{"compound": "MnSb2O6", "space_group": "P-31m", "method": "r²SCAN+U", "calculated band gap [eV]": 2.1, "measured": "MnSb2O6 (P321): band gap 1.78 eV (nanostructure, photoacoustic spectroscopy)"}
{"compound": "Li₃Mg₄TaO₈", "space_group": "Cm, No. 8", "method": "r²SCAN", "electronic permittivity by r2SCAN": 3.46}
{"compound": "SrAl2As2", "space_group": "R-3m", "method": "r²SCAN+rVV10", "calculated band gap [eV]": 0.3}
{"compound": "Zn3In2O6", "space_group": "R3m", "method": "r²SCAN", "density [g/cm³]": 6.19, "energy above competing phases [meV/atom]": 84, "cohesive energy [eV/atom]": 4.04}
{"compound": "KTlCN2", "space_group": "Cm", "method": "r²SCAN", "formation energy [eV/atom]": -0.2}
{"compound": "Y₆PtI₁₀", "space_group": "P1̄, No. 2", "method": "HSE", "calculated least direct gap [eV]": 1.22}
{"compound": "La₃SiCl₃", "space_group": "Pm3̄m, No. 221", "method": "GGA-PBEsol", "phonon-limited resistivity at 300 K [μΩ cm]": 43}
{"compound": "CsAgCdSe₂", "space_group": "P2₁/c, No. 14", "system": "temperature: 300", "method": "r²SCAN+rVV10", "lattice thermal conductivity in its best direction at 300 K by the Boltzmann equation in r2SCAN [W/(m K)]": 0.62, "mean lattice thermal conductivity with one isotope of each element at 300 K by the Boltzmann equation in r2SCAN [W/(m K)]": 0.57, "share of the heat-carrying phonons' scattering that is by four-phonon collisions at 300 K by the Boltzmann equation in r2SCAN [%]": 15, "free path beyond which half of the heat is carried at 300 K by the Boltzmann equation in r2SCAN [nm]": 24.8, "lattice thermal conductivity along a at 300 K by the Boltzmann equation in r2SCAN [W/(m K)]": 0.61, "lattice thermal conductivity along b at 300 K by the Boltzmann equation in r2SCAN [W/(m K)]": 0.57}
{"compound": "Be₂P₂S₆", "space_group": "C2/m, No. 12", "method": "HSE", "calculated band gap [eV]": 3.1}
{"compound": "defect chalcopyrite mercury gallium telluride", "method": "HSE", "calculated least direct gap [eV]": 1.47}
{"compound": "KTl2AlF6", "space_group": "Fm-3m", "method": "r²SCAN", "formation energy [eV/atom]": -3.0}
{"compound": "ε-molybdic anhydride", "method": "r²SCAN+D4", "calculated least direct gap [eV]": 3.23, "measured": "MoO3 (orthorhombic alpha-MoO3, Pnma): smallest direct gap 3.2 eV (nanostructure, diffuse reflectance spectroscopy)"}
{"compound": "La3ThAs4", "space_group": "Pm-3m", "method": "r²SCAN", "volume [Å³/atom]": 29}
{"compound": "RbCdZrF₇", "space_group": "Cmcm, No. 63", "method": "r²SCAN, of the electrons alone, at long wavelengths", "refractive index": 1.501, "birefringence": 0.021}
{"compound": "Rb₂HgTe₂", "space_group": "Ibam, No. 72", "method": "r²SCAN", "electronic permittivity": 4.93, "lowest optical vibration at Γ [cm⁻¹]": 37, "highest vibration at Γ, with the longitudinal shift [cm⁻¹]": 130}
{"compound": "cadmium tin diphosphide", "space_group": "Pmc2₁, No. 26", "method": "DFT-LDA", "formation energy [eV/atom]": -0.1, "measured": "CdSnP2 (I-42d): formation enthalpy -89.8 kJ/mol, or -0.233 eV/atom"}
{"compound": "GeBrCl", "space_group": "Pnma", "method": "r²SCAN+rVV10", "lowest optical vibration [cm⁻¹]": 16, "highest vibration at Γ, with the longitudinal shift [cm⁻¹]": 270}
{"compound": "antifluorite K2PtCl6", "space_group": "Fm-3m", "method": "HSE", "calculated least direct gap [eV]": 3.15}
{"compound": "PbMgTa2O6", "space_group": "R3", "method": "GGA-PBEsol", "volume [Å³/atom]": 12}
{"compound": "NbC2O4", "space_group": "Cm", "method": "r²SCAN+rVV10", "volume [Å³/atom]": 15}
{"compound": "BaAuGe3", "space_group": "I4mm", "method": "r²SCAN", "formation energy [eV/atom]": -0.5}
{"compound": "CsCuMg₂Te₃", "space_group": "Ama2, No. 40", "method": "r²SCAN+rVV10", "remark": "without LO-TO splitting", "highest zone-center phonon frequency [cm-1]": 313}
{"compound": "Na₂InGaTe₄", "space_group": "I4̄, No. 82", "method": "DD-r²SCANH with spin-orbit coupling", "excess of the least direct gap over the band gap by DD-r2SCANH [eV]": 0.00}
{"compound": "CsCuHfSe3", "space_group": "Cmcm", "method": "r²SCAN+rVV10 with independent particles and HSE06's gap", "electronic permittivity by independent particles": 7.49, "spread of the onset of absorption between polarisations [eV]": 0.97, "limiting solar efficiency of a film 500 nm thick [%]": 30.0, "absorption coefficient at 589 nm [per μm]": 2.95}